As measured, MgO (Fm-3m) at ambient pressure has a refractive index of 1.71 (at about 1-5 um). As measured, MgO (rocksalt, Fm-3m) at ambient pressure has an electronic permittivity of 2.94.
Task: estimate the PBE result for rock-salt MgO (at 5 gigapascals).
Answer: average electronic part of the relative permittivity 3.188, directionally averaged long-wavelength refractive index 1.785 and birefringence Δn (n_e − n_o) 0.000

Q: What does PBEsol give for Ga2AlAs3 (space group P3m1) (remark: doubtful)?
A: The average electronic part of the relative permittivity is 13.08 and the directionally averaged long-wavelength refractive index is 3.617.

Q: What does r²SCAN+D3(BJ) give for Ge1 Mg1 O6 Sc2 (space group P2_1/c, no. 14) (at 5 gigapascals)?
A: The average electronic part of the relative permittivity is 4.220 and the directionally averaged long-wavelength refractive index is 2.054.

Experimentally, ScN (Fm-3m) has an electronic permittivity of 8.3 (film, spectroscopic ellipsometry) and a refractive index of 2.46.
Task: estimate the PBEsol result for h-ScN (space group P63/mmc) (remark: doubtful).
Answer: average electronic part of the relative permittivity 8.320 and directionally averaged long-wavelength refractive index 2.884

Task: estimate the LDA result for Al1 B3 P4 (space group P-43m, no. 215) (remark: doubtful).
Answer: average electronic part of the relative permittivity 9.978

Experiment gives AlN (P63mc) an electronic permittivity of 4.6 and a refractive index of 2.15 (at 413.3 nm).
Q: What does PBEsol give for layered hexagonal AlN?
A: The average electronic part of the relative permittivity is 4.671, the directionally averaged long-wavelength refractive index is 2.161 and the birefringence Δn (n_e − n_o) is 0.110.

Measurements on CuI (F-43m) find an electronic permittivity of 4.84.
Q: What does PBE give for γ-CuI (space group F-43m, no. 216) (remark: doubtful)?
A: The average electronic part of the relative permittivity is 6.443.

Q: What does r2SCAN give for sulvanite (Cu3VS4)?
A: The average electronic part of the relative permittivity is 7.034, the directionally averaged long-wavelength refractive index is 2.652 and the birefringence Δn (n_e − n_o) is 0.000.